Computed values

| Compound | Symmetry | Case | Theory | Remark | Result | lab value |
|---|---|---|---|---|---|---|
| Ba2AuInO4 | P4/mmm, #123 | Al_In defect, 1 out of 4 | HISS | - | calculated widest band gap in the vicinity of the Fermi level 3.494 eV; calculated energy separation between the highest filled and lowest empty states 3.494 eV | - |
| Ba2ZrSnO6 | P4/mmm, #123 | neutral V_O defect (next to 2 Zr), supercell of 30 atoms | DFT-HSE06 | - | calculated widest band gap in the vicinity of the Fermi level 3.489 eV; calculated energy separation between the highest filled and lowest empty states 1.207 eV | undoped BaZr0.5Sn0.5O3 (alloy, Pm-3m): band gap = 4.2 eV (UV-vis diffuse reflectance at room temperature) |
| Ag3AsS4 | Pmn21 | - | DFT (LDA) | - | calculated widest band gap in the vicinity of the Fermi level 0.771 eV; calculated energy separation between the highest filled and lowest empty states 0.423 eV | - |
| triclinic CaGe2O5 | - | Re_Ca defect, 1 out of 4 | PBEsol0 | - | calculated widest band gap in the vicinity of the Fermi level 2.073 eV; calculated energy separation between the highest filled and lowest empty states 1.111 eV; total spin magnetic moment of the cell 3 μ_B; largest local spin magnetic moment μ_spin 1.763 μ_B | - |
| Al6P3As2Sb | Cm, #8 | neutral Sb_Al defect (site 2 of 6), supercell of 72 atoms | MS0 | - | calculated widest band gap in the vicinity of the Fermi level 0.483 eV; calculated energy separation between the highest filled and lowest empty states 0.483 eV | - |
| SrAuO2 | C2/m, #12 | neutral V_O defect (5-fold site), supercell of 24 atoms | GW (G0W0 from r²SCAN) | - | calculated widest band gap in the vicinity of the Fermi level 2.807 eV; calculated energy separation between the highest filled and lowest empty states 2.807 eV | - |
| BSiPN4 | R3, #146 | neutral F_i defect, supercell of 49 atoms | DFT-PBEsol | - | calculated widest band gap in the vicinity of the Fermi level 4.081 eV; calculated energy separation between the highest filled and lowest empty states 0.000 eV | - |
| Tl2Cu2HfSe4 | C2/m | - | DFT-HSE06 | - | calculated widest band gap in the vicinity of the Fermi level 0.959 eV; calculated energy separation between the highest filled and lowest empty states 0.959 eV | - |
| Pb7SnS6Se2 | P2/m, #10 | neutral V_Se defect, supercell of 32 atoms | GW (G0W0 from r²SCAN) | - | calculated widest band gap in the vicinity of the Fermi level 0.404 eV; calculated energy separation between the highest filled and lowest empty states 0.404 eV | - |
| tribarium silicate (Ba3SiO5) | P-43m, #215 | - | SOGGA11-X | - | calculated widest band gap in the vicinity of the Fermi level 6.079 eV; calculated energy separation between the highest filled and lowest empty states 6.079 eV | - |
| double perovskite Sr2GdNbO6 | - | Y_Sr defect, dopant: Y, 25% | PBEsol+U | - | calculated widest band gap in the vicinity of the Fermi level 3.387 eV; calculated energy separation between the highest filled and lowest empty states 0.000 eV | - |
| Si4Ge3Sn | Amm2, #38 | neutral Si_Sn defect, supercell of 32 atoms | GAM | - | calculated widest band gap in the vicinity of the Fermi level 0.359 eV; calculated energy separation between the highest filled and lowest empty states 0.359 eV | - |
| SnGeSSe3 | P21/m | Br substituting for S, 1 in 4 | HSE06+D3(BJ) | - | calculated widest band gap in the vicinity of the Fermi level 0.674 eV; calculated energy separation between the highest filled and lowest empty states 0.000 eV | - |
| Mg2Cd2S3Se | Cmmm, #65 | - | r²SCAN+D3(BJ)-ATM | - | calculated widest band gap in the vicinity of the Fermi level 0.503 eV; calculated energy separation between the highest filled and lowest empty states 0.503 eV | - |
| MgSe2 | R-3m, #166 | - | DFT-HSE06 | - | calculated widest band gap in the vicinity of the Fermi level 0.739 eV; calculated energy separation between the highest filled and lowest empty states 0.739 eV | - |
| stannite-type CuMn2InSe4 | - | - | DFT-HSE06 | - | calculated widest band gap in the vicinity of the Fermi level 1.897 eV; calculated energy separation between the highest filled and lowest empty states 1.897 eV; largest local spin magnetic moment μ_spin 4.511 μ_B | - |
| Mo4SSe3Te4 | P1, #1 | neutral V_Te defect (site 2 of 4), supercell of 24 atoms | r²SCAN+rVV10 | - | calculated widest band gap in the vicinity of the Fermi level 0.304 eV; calculated energy separation between the highest filled and lowest empty states 0.304 eV | - |
| CsHF | C2/m, #12 | neutral V_H defect, supercell of 24 atoms | DFT-HSE06 | doubtful: a hybrid seldom loses a moment, so this one has probably kept a false state from its start | calculated widest band gap in the vicinity of the Fermi level 6.471 eV; calculated energy separation between the highest filled and lowest empty states 0.000 eV; total spin magnetic moment of the cell 0.000 μ_B; largest local spin magnetic moment μ_spin 0.000 μ_B | - |
| Pb8S3Se3Te2 | Pm, #6 | Sn_Pb defect (site 1 of 8), 1 out of 16 | TM | - | calculated widest band gap in the vicinity of the Fermi level 0.431 eV; calculated energy separation between the highest filled and lowest empty states 0.431 eV | - |
| AgCd3PS6 | Cc, #9 | - | DFT-r2SCAN | - | calculated widest band gap in the vicinity of the Fermi level 1.902 eV; calculated energy separation between the highest filled and lowest empty states 1.902 eV | - |
| Ga5AlSb6 | Pmm2, #25 | Pb_Al defect, 1 out of 4 | DFT-HSE06 | - | calculated widest band gap in the vicinity of the Fermi level 0.596 eV; calculated energy separation between the highest filled and lowest empty states 0.000 eV | - |
| dimagnesium silicate (Mg2SiO4) | Cmc21, #36 | Pt_Si defect, 1 out of 10 | DFT-HSE06 | - | calculated widest band gap in the vicinity of the Fermi level 4.361 eV; calculated energy separation between the highest filled and lowest empty states 4.361 eV | undoped Mg2SiO4 (forsterite, Pnma): band gap = 8.8 eV (298 K, approximate value) |
| ZrPt2S3Se3 | P3m1, #156 | Te_Se defect (site 2 of 3), 1 out of 12 | DD-RSH-CAM | - | calculated widest band gap in the vicinity of the Fermi level 0.688 eV; calculated energy separation between the highest filled and lowest empty states 0.688 eV | - |
| AgMnBr3 | C2/m, #12 | neutral V_Ag defect, supercell of 30 atoms | DFT-PBEsol | - | calculated widest band gap in the vicinity of the Fermi level 1.360 eV; calculated energy separation between the highest filled and lowest empty states 0.000 eV | - |
| Al6C3N2 | R-3m | Bi substituting for Al (next to 3 C), 1 in 18 | DFT-HSE06 | doubtful: the k-mesh, or the interpolation on it, may be too coarse | calculated widest band gap in the vicinity of the Fermi level 2.166 eV; total spin magnetic moment of the cell 0.000 μ_B | - |
| MgCdZn5O7 | R3m, #160 | neutral V_O defect (site 2 of 7), supercell of 42 atoms | DFT (LDA) | - | calculated widest band gap in the vicinity of the Fermi level 0.487 eV; calculated energy separation between the highest filled and lowest empty states 0.487 eV | - |
| beta-vanadia | - | Sc_V defect (4-fold site), 1 out of 8 | HSE06+D3(BJ) | doubtful | calculated widest band gap in the vicinity of the Fermi level 1.447 eV | V2O5 (phase not stated): optical gap = 2.2 eV (undoped) |
| MgNiO2 | Pmmm, #47 | - | GW (G0W0 from r²SCAN) | - | calculated widest band gap in the vicinity of the Fermi level 4.394 eV; calculated energy separation between the highest filled and lowest empty states 4.394 eV | - |
| InAl5N3As3 | Cm | - | DFT-HSE06 | - | calculated widest band gap in the vicinity of the Fermi level 0.422 eV; calculated energy separation between the highest filled and lowest empty states 0.422 eV | - |
| ZrTiFe2Ir2Al2 | P-4m2 | Zn substituting for Fe, 1 in 8 | r²SCAN+rVV10 | - | calculated widest band gap in the vicinity of the Fermi level 0.549 eV; calculated energy separation between the highest filled and lowest empty states 0.549 eV | - |
| Mg11MnB4N12 | Cm, #8 | close dopant pair | revPBE0 | - | calculated widest band gap in the vicinity of the Fermi level 1.534 eV; calculated energy separation between the highest filled and lowest empty states 1.534 eV; total spin magnetic moment of the cell 8 μ_B; largest local spin magnetic moment μ_spin 4.090 μ_B | - |
| ReSTe | I-4m2, #119 | - | r²SCAN+rVV10 | - | calculated widest band gap in the vicinity of the Fermi level 0.264 eV; calculated energy separation between the highest filled and lowest empty states 0.264 eV | - |